Simulation summary

Within PBE+D3(BJ), cadmium indium selenide (space group I-42m) (under 4.5 GPa) is found to have a computed smallest direct gap of 0.703 eV. Experiment gives CdIn2Se4 (P-42m) at ambient pressure a smallest direct gap of 1.72 eV (photocurrent spectral response in a photoelectrochemical cell).
A 2D sheet of GST124 was studied in PBEsol, where its computed smallest direct gap equals 0.800 eV.